{"compound": "TlGeSbBr6", "space_group": "P312, trigonal", "system": "neutral Cu interstitial, 27-atom supercell", "method": "PBEsol+D3", "remark": "doubtful: the moment doesn't fit the electron count, so bands are partly filled on this k-mesh", "computed widest gap near the Fermi level [eV]": 0.922, "computed gap between filled and empty levels [eV]": 0.000}
{"compound": "Ba2MgUO6", "space_group": "Fm-3m, cubic", "system": "neutral Mg on the U site, 40-atom supercell", "method": "DFT (r2SCAN)", "computed widest gap near the Fermi level [eV]": 2.147, "computed gap between filled and empty levels [eV]": 0.000}
{"compound": "CsNaHgS2", "space_group": "Cmme", "method": "hybrid DFT (HSE06)", "computed widest gap near the Fermi level [eV]": 3.436, "computed gap between filled and empty levels [eV]": 3.436}
{"compound": "RbKMgH4", "space_group": "I4mm, tetragonal", "system": "neutral Rb on the K site, 63-atom supercell", "method": "B1WC", "computed widest gap near the Fermi level [eV]": 4.306, "computed gap between filled and empty levels [eV]": 4.306}
{"compound": "chalcopyrite copper gallium telluride", "method": "DFT-PBEsol", "computed widest gap near the Fermi level [eV]": 0.348, "computed gap between filled and empty levels [eV]": 0.348, "expt.": "band gap = 1.23 eV (chalcopyrite)"}
{"compound": "magnesium germanium phosphide", "space_group": "I-42d, tetragonal", "method": "AM05", "computed widest gap near the Fermi level [eV]": 1.422, "computed gap between filled and empty levels [eV]": 1.422, "expt.": "MgGeP2 (sphalerite, F-43m): band gap = 2.0 eV"}
{"compound": "Cs2VF6", "space_group": "Fm-3m", "system": "Cr substituting for V, 1 in 4", "method": "hybrid DFT (HSE06)", "remark": "doubtful: the cells may be in different spin or electronic states, so their differences needn't come from the stated change", "computed widest gap near the Fermi level [eV]": 2.407}
{"compound": "Sr6CSeCl6", "space_group": "P4/mmm", "system": "neutral Cl vacancy (site 1 of 3), 28-atom cell", "method": "PBE0", "computed widest gap near the Fermi level [eV]": 0.798, "computed gap between filled and empty levels [eV]": 0.798, "net spin moment of the cell [μB]": 1, "largest spin moment on one atom [μB]": 0.041}
{"compound": "La3CdAlS7", "space_group": "P63, hexagonal", "system": "neutral vacant S site (site 1 of 3), 24-atom supercell", "method": "hybrid DFT (HSE06)", "computed widest gap near the Fermi level [eV]": 1.933, "computed gap between filled and empty levels [eV]": 1.933}
{"compound": "MgCdZn6O8", "space_group": "P3m1, trigonal", "system": "neutral vacant Zn site (site 2 of 2), 32-atom supercell", "method": "r²SCAN+D3(BJ)", "computed widest gap near the Fermi level [eV]": 1.170, "computed gap between filled and empty levels [eV]": 0.000}
{"compound": "TiS3", "space_group": "P21/m", "method": "r²SCAN+D3(BJ)-ATM", "computed widest gap near the Fermi level [eV]": 0.494, "computed gap between filled and empty levels [eV]": 0.494, "expt.": "band gap = 1.0 eV"}
{"compound": "strontium hexafluorogermanate", "space_group": "R-3, rhombohedral", "system": "neutral Cu interstitial, 32-atom supercell", "method": "DD-r²SCANH", "remark": "doubtful", "computed widest gap near the Fermi level [eV]": 7.651}